Calculated properties

At the DFT-r2SCAN level, PbCd₂ZnSe₄ (Pm, monoclinic) (biaxial ε_∥ = +2.4%, (001) plane) shows a V/N of 29.3 Å³ per atom.
According to DFT-HSE06, InBiO4 (Cmmm) has a computed electronic band gap of 0.67 eV.
At the rVV10 level, ordered ZrS₁.₅Se₀.₅ (C2/m, monoclinic) shows a V/N of 24.5 Å³ per atom.
According to DFT-HSE06, β-HgS has a computed electronic band gap of 0.38 eV. Measurements on HgS (F-43m) find an optical gap of 0.54 eV (film, absorption edge from transmission and reflection).
According to DFT-PBEsol, MoCuAl4 (I4/mmm) has a DOS near E_F (about ±0.2 eV) of 0.161 states/eV per atom, a shear modulus (VRH average) of 71.77 GPa, a VRH Young's modulus of 177.2 GPa, a C11 of 156.5 GPa, a C12 of 91.92 GPa and a C13 of 58.99 GPa.
At the DFT-HSE06 level, ordered CaS₀.₂₅Se₀.₇₅ (Cmmm, orthorhombic) shows a computed lowest direct band-gap energy E_dir of 3.080 eV.
According to DFT (LDA), SrLuCuS₃ (Cmcm, orthorhombic) has a computed electronic band gap of 1.03 eV.
At the MACE-MPA-0 (machine-learned potential) level, CaYSeS (R3m, rhombohedral) ([0001], [11̄00] shear strain component = +1.2%) shows a lowest Γ-point phonon frequency excluding acoustic modes (imaginary reported as negative) of 128.1 cm^-1.
According to HISS, NiPd₂Zn (Fm3̄m, cubic) (remark: without LO-TO splitting) has a highest Γ-point phonon frequency of 224 cm^-1.
At the DFT-PBEsol level, Hf4RhAg (P4/mmm) shows a ρλ figure of merit for basal-plane transport of 12.70 10⁻¹⁶ Ω m², an out-of-plane (c-axis) ρλ product of 33.07 10⁻¹⁶ Ω m², a Poisson's ratio (Voigt–Reuss–Hill average) of 0.315, an aggregate compressional wave velocity V_P of 4.037 km/s, a polycrystalline shear wave velocity of 2.096 km/s and an elastic-constant Debye temperature T_D of 261.3 K.
According to GFN1-xTB (tight binding), AlB3P2As2 (P3m1) (-1% biaxial strain in the (0001) plane) has a V/N of 14.2 Å³ per atom.
At the DFT-HSE06 level, KNaNb2O6 (R3m) shows a computed electronic band gap of 3.71 eV.
At the DFT-r2SCAN level, fluorite-type LaH2 (Fm-3m) shows a DOS near E_F (about ±0.2 eV) of 0.305 states/eV per atom, a mean Fermi speed of 5.327 10⁵ m/s, an orientationally averaged unscreened plasma frequency of 3.974 eV and a (ρλ)_avg over directions of 17.33 10⁻¹⁶ Ω m². Measurements on LaH2 (Fm-3m) find a plasma energy of 3.88 eV (film, ellipsometry).
At the mBEEF level, ScTaIr₂ (Cmmm, orthorhombic) shows a DOS near E_F (about ±0.2 eV) of 0.669 states/eV per atom and a mean Fermi speed of 4.561 10⁵ m/s.
According to DFT-r2SCAN, Na₂In₂OSe₃ (C2, monoclinic) (with the lattice vectors of Na₂Ga₂OSe₃) (remark: without LO-TO splitting) has a highest Γ-point phonon frequency of 568 cm^-1.
At the DFT-HSE06 level, ScNiCoIn (F4̄3m, cubic) (with the lattice vectors of ScIrCoIn) (remark: without LO-TO splitting) shows a highest Γ-point phonon frequency of 248 cm^-1.
At the DFT-HSE06 level, ordered Ta₀.₅Nb₀.₅P (Pmm2, orthorhombic) shows a DOS near E_F (about ±0.2 eV) of 0.068 states/eV per atom.
According to N12-SX, ordered Mg₀.₂₅Zn₀.₇₅O (P4̄m2, tetragonal) (biaxial ε_∥ = +3%, (001) plane) has a computed electronic band gap of 3.00 eV. In the lab, Mg0.25Zn0.75O (alloy, wurtzite, P63mc) shows a band gap of 3.8 eV (film, 300 K, optical absorption).
According to DFT-PBEsol, Ti2WPd3Ge3 (Amm2) has a lowest Γ-point phonon frequency excluding acoustic modes (imaginary reported as negative) of 97.18 cm^-1.
According to DFT-PBEsol, CdHg₅Te₆ (P3m1, trigonal) (-0.8% uniaxial deformation along [0001]) (remark: without LO-TO splitting) has a highest Γ-point phonon frequency of 149 cm^-1.
At the DFT-r2SCAN level, MgCd3STe3 (Amm2) (on the lattice of MgZn3STe3) shows a lowest Γ-point phonon frequency excluding acoustic modes (imaginary reported as negative) of -27.52 cm^-1.
At the DFT-PBEsol level, ScBrI₂ (P2₁/m, monoclinic) (remark: without LO-TO splitting) shows a highest Γ-point phonon frequency of 255 cm^-1.
At the DFT (LDA) level, V₂Al₃ (C2/m, monoclinic) (+2% strain along the [001] axis, no transverse cell relaxation) shows a computed electronic band gap of 0.00 eV.
At the PET-OMat-S (machine-learned potential) level, Ta₂NbSi₆ (C222, orthorhombic) (remark: without LO-TO splitting) shows a highest Γ-point phonon frequency of 395 cm^-1.
At the DFT-HSE06 level, RbCdSbBr5Cl (P1) (remark: doubtful: it includes the strain energy of another functional's geometry) shows an excess enthalpy over a mechanical mixture of P312 RbCdSbCl₆ and P312 RbCdSbBr₆ of 0.160 meV/atom.
According to DFT-PBEsol, Rb₂GeCl₂Br₄ (C2/m, monoclinic) (remark: without LO-TO splitting) has a highest Γ-point phonon frequency of 290 cm^-1.
At the DFT-r2SCAN level, ScInAl2N4 (R-3m) (-3.6% biaxial strain in the (0001) plane) shows a cell parameter a of 2.947 angstrom, a c lattice constant of 30.46 angstrom, a volumetric mass density of 5.865 g/cm3, a mean nearest-neighbour (NN) spacing of 2.081 angstrom, a shortest center-to-vertex distance in the In coordination polyhedron of 2.253 angstrom and a maximum first-shell In–neighbour separation r_max of 2.253 angstrom.
According to DFT-HSE06, L12 TiIr₃ has a lowest Γ-point phonon frequency excluding acoustic modes (imaginary reported as negative) of 135.4 cm^-1.
According to PET-OMat-S (machine-learned potential), In₃AlNSb₃ (Cm, monoclinic) (remark: without LO-TO splitting) has a highest Γ-point phonon frequency of 731 cm^-1.
At the HISS level, Cu₂CdHfSe₂Te₂ (Fmm2, orthorhombic) (biaxial ε_∥ = +0.5%, (001) plane) shows a computed electronic band gap of 1.92 eV.
At the DFT-PBEsol level, CdAl2S4 (P-42m) shows a lowest Γ-point phonon frequency excluding acoustic modes (imaginary reported as negative) of 82.34 cm^-1, an average high-frequency dielectric constant of 5.300, an isotropically averaged refractive index n(λ → ∞) of 2.302 and an optical birefringence (extraordinary minus ordinary) of -0.002.
At the DFT-HSE06 level, Cs₂Rb₂BeAs₂ (R3̄m, rhombohedral) shows an E_f of -0.45 eV atom⁻¹.